Simulation summary

According to DFT (PBE), MgCd₂Zn₂S₅ (space group C2/m, No. 12) has a volume of 18.7 Å³/atom.

At the DFT (PBE) level, TaBiAs2O10 (space group Pm) shows a volume of 13.5 Å³/atom.

According to PET-OMAD-S (machine-learned potential), Si4C (space group Cm) (+0.5% biaxial strain in the (0001) plane) has a volume of 15.8 Å³/atom.

At the DFT (PBEsol) level, NbVO5 (space group Cm) (-1.2% biaxial strain in the (010) plane) shows a volume of 12.8 Å³/atom.

According to DFT (PBE), wurtzite MgO has a volume of 12.1 Å³/atom. As measured, MgO (Fm-3m) has a volume of 9.34 Å³/atom (diffraction).

According to DFT (PBEsol), Co₈GeSi₇ (space group R3, No. 146) has a volume of 10.7 Å³/atom.

According to DFT-LDA, Au₂O₂Se (space group I4/mmm, No. 139) has a volume of 14.2 Å³/atom.

According to PBE+U, BaSb₂Cr₂O₈ (space group R3̄, No. 148) has a volume of 14.7 Å³/atom.

At the DFT (PBEsol) level, WMo₅N₆ (space group C2/m, No. 12) (+1% uniaxial strain along [001]) shows a volume of 9.9 Å³/atom.

According to SevenNet-l3i5 (machine-learned potential), C14 Laves phase TiFe₂ (space group P6₃/mmc, No. 194) has a volume of 12.5 Å³/atom. In experiments on it, the volume is 12.89 Å³/atom (diffraction).

According to r2SCAN+D3(BJ), AlB3N3P (space group Pmm2) has a volume of 11.4 Å³/atom.

At the DFT (PBE) level, MgZn₂S₂Se (space group P3m1, No. 156) shows a volume of 22.3 Å³/atom.

According to rSCAN, Li₅TaO₅ (space group C2/m, No. 12) (+0.8% uniaxial strain along [100]) has a volume of 9.7 Å³/atom.

According to PET-MAD-S 1.6 (machine-learned potential), GaSb has a volume of 28.9 Å³/atom.

According to PET-MAD-S 1.6 (machine-learned potential), Ta₅NbC₆ (space group Pmmm, No. 47) has a volume of 11.1 Å³/atom.

According to MEAM (force field), Ir (at 5 GPa) has a volume of 14.0 Å³/atom. Measurements on Ir (Fm-3m) at ambient pressure find a volume of 14.15 Å³/atom (diffraction).

At the PBE+D3 level, rhombohedral Al4C3 (space group R-3m) shows a volume of 11.4 Å³/atom. In experiments on it, the volume is 11.42 Å³/atom (diffraction).

According to DFT (PBE), Bi₂RuFeO₆ (space group R3, No. 146) has a volume of 12.8 Å³/atom.

At the MACE-MPA-0 (machine-learned potential) level, NiAgCu₄ (space group R3̄m, No. 166) shows a volume of 15.6 Å³/atom.

At the rev-vdW-DF2 level, SnBiSbSe₄ (space group R3m, No. 160) shows a volume of 28.0 Å³/atom.

At the SCAN level, CsCl-type CeMg (remark: doubtful) shows a volume of 28.7 Å³/atom. As measured, CeMg (Pm-3m) has a volume of 29.61 Å³/atom (diffraction).

According to DFT (PBE), InAlBi₂ (space group P4̄m2, No. 115) (+2.4% biaxial strain in the (001) plane) has a volume of 37.4 Å³/atom.

At the EAM (force field) level, Ag (space group R3̄m, No. 166) (at 8 GPa) shows a volume of 16.0 Å³/atom. When Ag (Fm-3m) at ambient pressure is measured, the volume is 16.87 Å³/atom (diffraction).

At the DFT (PBEsol) level, InGa₂As₃ (space group P3m1, No. 156) shows a volume of 24.5 Å³/atom.

According to DFT-LDA, chalcopyrite CuTlSe₂ (-0.75% biaxial strain in the (110) plane) has a volume of 24.0 Å³/atom. Experiment gives unstrained CuTlSe2 (I-42d) a volume of 24.81 Å³/atom (diffraction).

At the PET-MAD-S 1.6 (machine-learned potential) level, W₃AgS₃ (space group P6₃/m, No. 176) shows a volume of 18.1 Å³/atom.

At the DFT (PBE) level, β-Si₃N₄ (at 1.5 GPa) shows a volume of 10.6 Å³/atom. Measurements on Si3N4 (P63/m) at ambient pressure find a volume of 10.39 Å³/atom (200 K, diffraction).

At the DFT-LDA level, MgCdTe₂ (space group P3m1, No. 156) (+1.5% uniaxial strain along [11-20]) shows a volume of 33.0 Å³/atom.

According to PET-OMat-S (machine-learned potential), TaWCN (space group P3m1, No. 156) has a volume of 10.8 Å³/atom.

According to revTPSS, rock-salt TiC (space group Fm-3m) (at 3 GPa) has a volume of 10.0 Å³/atom. Measurements on TiC (Fm-3m) at ambient pressure find a volume of 10.13 Å³/atom (diffraction).

At the DFT (PBEsol) level, Ti₆GaAlC₂ (space group P4/mmm, No. 123) shows a volume of 14.1 Å³/atom.

At the PET-OMAD-S (machine-learned potential) level, PbSiGe₂ (space group P4̄m2, No. 115) (P222 order) shows a volume of 25.9 Å³/atom.